First-principles data

BaCdAsH (P4/nmm) by TASK → calculated electronic band gap 1.46 eV
Pt2Cu3Ag3 (Fmmm) by EAM (force field) → volume per atom 14.3 Å^3/atom
Na2InGaTe4 (I-42m) by PBEsol → hole conductivity effective mass (directional harmonic mean) 0.893 m0, elastic constant C11 30.20 GPa, elastic constant C12 27.70 GPa, elastic constant C13 18.78 GPa, elastic constant C33 42.37 GPa
SrPbS2 (R-3m) by PET-OMat-S (machine-learned potential) → volume per atom 27.6 Å^3/atom
ScAlO3 (Pm-3m) by SevenNet-l3i5 (machine-learned potential) → lowest zone-center optical phonon frequency (negative if imaginary) -288.7 cm^-1
Mg2LaTaSe6 (R-3) by GAM → elastic constant C13 32.01 GPa, elastic constant C33 86.01 GPa, elastic constant C44 27.79 GPa, isotropic Poisson ratio (VRH) 0.275, polycrystalline P-wave velocity 3.869 km/s, speed of sound (shear waves, polycrystal) 2.154 km/s
Mn4Fe2GeSi (P-4m2), at 8 GPa by PET-OMat-S (machine-learned potential) → lowest zone-center optical phonon frequency (negative if imaginary) 158.2 cm^-1
GeSi2 (I-4m2), -3% biaxial strain in the (001) plane by PBEsol → volume per atom 20.1 Å^3/atom
VMoGe4 (C2/m) by PBEsol → volume per atom 14.6 Å^3/atom
AsSCl (P2_1/m) by vdW-DF3-opt1 → hole conductivity effective mass (directional harmonic mean) 1.224 m0
Mg3NSb (Pm-3m) by HSE06 → calculated smallest direct gap 1.540 eV [experiment: Mg3NSb (Pm-3m): smallest direct gap 1.3 eV (film, 295 K, optical absorption onset)]
ZrSn2S4Se2 (P3m1), +3% uniaxial strain along [11-20] by optB88-vdW → total energy per atom referenced to zero strain 6.598 meV/atom, axial stress under uniaxial loading (tensile positive) 2.797 GPa
Ruddlesden–Popper antiperovskite Li7O2Br3 by PET-OMat-S (machine-learned potential) → lowest zone-center optical phonon frequency (negative if imaginary) 69.32 cm^-1, Tr(κ_L)/3 at room temperature 1.742 W m⁻¹ K⁻¹, lattice thermal conductivity perpendicular to the c axis at room temperature 2.079 W m⁻¹ K⁻¹, phonon thermal conductivity along the c-axis at room temperature 1.067 W m⁻¹ K⁻¹, mean phonon thermal conductivity κ_ph at room temperature, excluding phonon-isotope scattering 1.757 W m⁻¹ K⁻¹
CuInTe2 (I-42d) by HISS → calculated smallest direct gap 1.482 eV [experiment: band gap 0.95 eV (chalcopyrite, 298 K)]
V2TiO5 (Cmcm) by r2SCAN → largest local magnetic moment (spin contribution) 1.580 μ_B
NaCuAsO4 (I-4) by PBEsol+SOC → magnetization M 0.14 μB per atom